| formula | space group | system | method | result | expt. |
|---|---|---|---|---|---|
| MgCd₂Zn₃O₆ | Cm, no. 8 | - | PBEsol | mean electron effective mass 0.12 m_e | - |
| GeScSbTe4 | I-4m2 | +1.5% uniaxial strain along [001] | PBE | volume 32 Å³/atom | - |
| LuIn₂Ga | P4/mmm, no. 123 | - | PET-MAD-S 1.6 (machine-learned potential) | volume 22 Å³/atom | - |
| CoAl₂O₄ | Fd-3m, no. 227 | uniaxial strain ∥ [110]: -3.6% | LDA | volume 9 Å³/atom | - |
| Li₂ZrTeO₆ | R3, no. 146 | biaxially strained by -1.6% in the (0001) plane | SevenNet-0 (machine-learned potential) | energy relative to the unstrained cell 3.639 meV/atom; mean in-plane stress, positive in tension -3.326 GPa | - |
| HfZrTi₂O₈ | Imm2, no. 44 | - | PBE | formation energy -3.2 eV/atom | - |
| InGaN₂ | R3m, no. 160 | uniaxial strain ∥ [0001]: +1% | GW (G0W0@PBE) | calculated band gap 0.7 eV | In0.5Ga0.5N (alloy, wurtzite, P63mc): band gap = 1.75 eV (film, 295 K, optical absorption) |
| Pb₂ZrTiO₆ | P4/mmm, no. 123 | - | r²SCAN+rVV10 | formation energy -2.7 eV/atom | - |
| CdI2-type SnSe₂ | - | - | GW (G0W0@LDA) | calculated smallest direct gap 1.239 eV | smallest direct gap = 1.97 eV (CdI2 type, single crystal, 77 K, allowed direct transitions, optical absorption edge) |
| OsTeSe | Pmn2₁, no. 31 | - | WC | formation energy -0.2 eV/atom | - |
| YbMg₂Sb₂ | P-3m1, no. 164 | biaxially strained by +0.75% in the (0001) plane | PBEsol | volume 28 Å³/atom | unstrained YbMg2Sb2 (P-3m1): volume = 28.24 Å³/atom (diffraction) |
| InAlO₃ | Cm, no. 8 | - | PBEsol | calculated smallest direct gap 2.096 eV | - |